DFT results

formula & symmetry & case & functional & result & experiment \\
\hline
rutile O2Ti & - & (001) in-plane biaxial strain of -1% & PBEsol & volume per atom 10.2 Å³/atom & unstrained O2Ti (P42/mnm): volume = 10.40 Å³/atom (diffraction) \\
A15 AuZr3 & Pm-3n & - & PBE & volume per atom 21.0 Å³/atom & volume = 20.64 Å³/atom (diffraction) \\
CdPb3STe3 & Pmm2 & - & PBE & electron effective mass m* 0.47 m₀ & - \\
MoNbS4 & P-6m2 & - & PBE & electronic DOS in a window of about ±0.2 eV centered on the Fermi energy 0.421 states/eV per atom & - \\
Ag2CuSn & Pmm2 & at a pressure of 5 GPa & PBE & electronic DOS in a window of about ±0.2 eV centered on the Fermi energy 0.260 states/eV per atom & - \\
As2NbP2W & Cm & - & PBEsol & formation energy from the elements -0.47 eV per atom & - \\
LiInO2 & P63/mmc & - & MACE-MPA-0 (machine-learned potential) & energy relative to the P4/mmm phase -305.7 meV per atom & - \\
beta-ClCs & - & - & PBE & ⟨ε∞⟩ 2.366; direction-averaged n(0) 1.538; optical anisotropy Δn (ne − no) 0.000 & refractive index = 1.531 (rock-salt, at 656 nm, high-temperature phase); ClCs (Pm-3m): electronic permittivity = 2.6 \\
Au2Bi & Fd-3m & - & PBE & bulk modulus B 103 GPa & - \\
Li3Fe4CdO8 & C2/m & - & PBE+U & volume per atom 10.2 Å³/atom & - \\
GeN8Si4Sn & Pm & (001) in-plane biaxial strain of -0.5% & GFN1-xTB (tight binding) & volume per atom 11.8 Å³/atom & - \\
O3SbTi & R3m & - & MACE-MPA-0 (machine-learned potential) & formation energy from the elements -2.14 eV per atom & - \\